Computed values

hexagonal B6N5P (space group P-6m2, No. 187) was studied in GFN1-xTB (tight binding), where its frequency of the lowest Γ-point optical mode (negative values denote imaginary frequencies) equals -875.1 1/cm.
trigonal GaInNAs (space group P3m1, No. 156) was studied in PW91, where its electronic density of states near the Fermi level (within about 0.2 eV) equals 0.123 states/eV per atom.
rhombohedral Zn4CdAu2Co (space group R-3m, No. 166) was studied in MACE-MPA-0 (machine-learned potential), where its C11 equals 155.7 GPa, its C12 equals 94.71 GPa, its C13 equals 68.89 GPa, its C33 equals 141.1 GPa and its C44 equals 11.56 GPa.
Within HSE, TeBr2 (space group P42/mnm) is found to have a theoretical bandgap energy of 1.62 eV.
Within GGA-PBE, CaF2-type CoSi2 (+2.4% biaxial strain in the (001) plane) is found to have a frequency of the lowest Γ-point optical mode (negative values denote imaginary frequencies) of 294.6 1/cm.
Within DFT-LDA, trigonal TiSiC2 (space group P3m1, No. 156) is found to have a heat of formation of -0.09 eV/atom.
cubic ordered Al0.25In0.75Sb (space group P-43m, No. 215) was studied in r2SCANh, where its theoretical bandgap energy equals 0.75 eV.
rhombohedral ordered Cd0.4Zn0.6Se0.2Te0.8 (space group R3m, No. 160) (at 1 GPa) was studied in GGA-PBEsol, where its atomic volume equals 28.7 Å³ per atom.
Within GGA-PBEsol, orthorhombic perovskite NbKO3 is found to have a unit-cell edge length a of 3.963 Å, a cell length b of 5.681 Å, a c of 5.698 Å, a crystallographic density D_x of 4.660 g cm⁻³, an average nearest-neighbor distance ⟨d_NN⟩ of 2.078 Å and a shortest bond length from Nb to its first coordination sphere of 1.887 Å. Experiment gives it a = 4.007 Å (perovskite, on the paper's own axes) and a density of 4.621 g/cm³ (orthorhombic, single crystal).
A free-standing 2D crystal of LiO4Br was studied in GGA-PBE, where its electron affinity equals 5.11 eV.
Within DFT-LDA, orthorhombic NiPdFeMn (space group Cmmm, No. 65) (at 1.5 GPa) is found to have a net magnetization of 0.83 μB per atom.
Within GGA-PBE, rhombohedral TaLiN2 (space group R-3m, No. 166) (remark: without LO-TO splitting) is found to have an ω_max(Γ) of 749 1/cm.
orthorhombic MnCs2Te2 (space group Ibam, No. 72) (-1.5% uniaxial strain along [010]) was studied in r²SCAN, where its atomic volume equals 44.5 Å³ per atom. In the lab, unstrained MnCs2Te2 (Ibam) shows a volume of 43.20 Å³/atom (diffraction).
Within GGA-PBEsol, rhombohedral ordered In0.5Al1.5O3 (space group R-3, No. 148) is found to have an atomic volume of 10.5 Å³ per atom.
Within r²SCAN, Zr3SiO8 (space group P-43m) is found to have a unit-cell edge length a of 5.031 Å, a crystallographic density D_x of 5.604 g cm⁻³, an average nearest-neighbor distance ⟨d_NN⟩ of 1.904 Å, a shortest bond length from Zr to its first coordination sphere of 2.069 Å and a distance from Zr to its farthest first-shell neighbor of 2.069 Å.
Within rigid-ion Morse (force field), tetragonal ordered BaZr0.5Ti0.5O3 (space group P4/mmm, No. 123) (+2.4% uniaxial strain along [110]) is found to have an E_strained − E_unstrained of 5.880 meV/atom and a uniaxial stress (+ tensile, − compressive) of 5.619 GPa.
Within SevenNet-0 (machine-learned potential), Pb2ZrSnO6 (space group Fm-3m) is found to have a heat of formation of -1.94 eV/atom.
Ce2ZrO6 (space group Immm) (+1% biaxial strain in the (100) plane) was studied in GGA-PBE (remark: doubtful), where its effective mass of electrons equals 5.19 m₀.
Ag3CuCl2Br2 (space group R-3m) was studied in DFT-LDA (remark: without LO-TO splitting), where its ω_max(Γ) equals 241 1/cm.
Within GGA-PBE, tetragonal Ni2DyGeSi (space group P4/nmm, No. 129) is found to have a unit-cell edge length a of 3.985 Å and a c of 9.680 Å.
orthorhombic PdZrSi2 (space group Pmc2_1, No. 26) was studied in GGA-PBEsol, where its atomic volume equals 15.9 Å³ per atom.
monoclinic ordered Hf0.5Zr0.5SnS4 (space group C2/m, No. 12) was studied in HSE06@PBE, where its theoretical bandgap energy equals 1.18 eV.
α-AlPO4 (-1% biaxial strain in the (0001) plane) was studied in GGA-PBE, where its theoretical bandgap energy equals 5.59 eV. In experiments on unstrained AlPO4 (phase not stated), the optical gap is 8.1 eV.
Within r2SCAN+rVV10, rock-salt SnSe (space group Fm-3m) is found to have a heat of formation of -0.45 eV/atom. As measured, SnSe (Pnma) has a formation enthalpy of -86.4 kJ/mol, or -0.448 eV/atom.
Within WC, Ruddlesden-Popper TiSr2O4 (at 6 GPa) is found to have a harmonic mean of the directional hole effective masses of 1.384 m₀.
trigonal SnSSe (space group P3m1, No. 156) was studied in PBE+D3(BJ), where its atomic volume equals 22.9 Å³ per atom.
Within GGA-PBEsol, hexagonal Mn2Ba2Sb2O (space group P6_3/mmc, No. 194) (+2% biaxial strain in the (0001) plane, other dimensions held) is found to have a theoretical bandgap energy of 0.00 eV. Experimentally, unstrained Mn2Ba2Sb2O (P63/mmc) has a band gap of 0.61 eV (single crystal, transport gap).
Within PET-OMAD-S (machine-learned potential), hcp Re (space group P63/mmc) (-0.75% biaxial strain in the (0001) plane) is found to have an atomic volume of 14.4 Å³ per atom. Experimentally, unstrained Re (P63/mmc) has a volume of 14.71 Å³/atom (diffraction).
Within r2SCAN+D3(BJ), wurtzite SiC is found to have a theoretical E_g^dir of 4.505 eV. As measured, SiC (3C, F-43m) has a smallest direct gap of 6.0 eV (298 K).
orthorhombic Al2InP3 (space group Pmm2, No. 25) (-2.4% biaxial strain in the (010) plane) was studied in PW91, where its theoretical E_g^dir equals 1.288 eV.
hexagonal AlV (space group P-6m2, No. 187) was studied in r²SCAN, where its theoretical bandgap energy equals 0.00 eV.
orthorhombic ordered Na0.5Li0.5C (space group Imm2, No. 44) (+2% biaxial strain in the (010) plane) was studied in PET-OMAD-S (machine-learned potential), where its atomic volume equals 15.5 Å³ per atom.